First-principles data

| Formula | Symmetry | Case | Functional | Incompressibility [GPa] | observed |
|---|---|---|---|---|---|
| helvite (Be3Mn4Si3O12S) | - | - | r2SCAN+U | 121 | bulk modulus = 111 GPa (helvite, single crystal, single-crystal compression) |
| kagome-staircase Ni3V2O8 | - | - | PET-OMat, Reuss's bound at 300 K, on a structure that the potential relaxed and DFT didn't | 119 | bulk modulus = 139 GPa (orthorhombic kagome staircase, 300 K, high-pressure synchrotron powder XRD) |
| FeOCl | Pmmn | - | BEEF-vdW | 36 | bulk modulus = 45 GPa (FeOCl type, 6 K, XRD equation of state) |
| V2AlC MAX phase | P63/mmc | - | revTPSS | 184 | bulk modulus = 201 GPa (powder, synchrotron X-ray diffraction in diamond-anvil cell) |
| Ta4AlC3 | P63/mmc | - | r2SCAN+rVV10 | 255 | bulk modulus = 261 GPa (high-pressure X-ray diffraction) |
| cubic CdTe | - | - | r2SCAN+rVV10 | 42 | bulk modulus = 42 GPa (zincblende) |
| B2 MgAg | - | - | BLYP | 57 | bulk modulus = 66.2 GPa (beta', single crystal, 250 K, from single-crystal elastic constants) |
| B1 CrN | - | - | AM05 | 279 | bulk modulus = 257 GPa (powder, 300 K, synchrotron X-ray diffraction in a large-volume press) |
| tetragonal CeRu2Si2 | No. 139 | - | BLYP, Reuss's bound, as under hydrostatic pressure | 101 | - |
| hcp Sc | P63/mmc | - | BEEF-vdW | 53 | bulk modulus = 58.4 GPa (hcp, 298 K) |
| rock-salt RbI | No. 225 | - | HSE06+D3 | 13 | bulk modulus = 11.12 GPa (rock salt, single crystal, from stiffness constants) |
| alpha-La | - | on the r2SCAN structure | RPA | 28 | bulk modulus = 24.3 GPa (dhcp) |
| rock-salt TbN | - | - | PBEsol | 173 | bulk modulus = 176 GPa (high-pressure X-ray powder diffraction to 43 GPa) |
| alpha-Fe2O3 | No. 167 | - | r2SCAN+D3 | 214 | bulk modulus = 227 GPa |
| antiferroelectric KCN | - | - | vdW-DF3-opt2, Reuss's bound, as under hydrostatic pressure | 18 | KCN (cubic, Fm-3m): bulk modulus = 14.3 GPa (single crystal, 298 K, derived from single-crystal elastic constants) |
| alpha-Ca | - | - | LDA | 19 | bulk modulus = 18.4 GPa (0 K) |